Compound, Symmetry, Method, Result, expt.
SnTe, P63/mmc, r²SCAN+rVV10, atomic volume 32 Å³ per atom, SnTe (Fm-3m): volume = 31.55 Å³/atom (diffraction)
monoclinic RbTlMn2Br6, No. 15, r²SCAN+U+rVV10, magnitude of the Mn spin magnetic moment with spin-orbit coupling 4.40 μ_B, -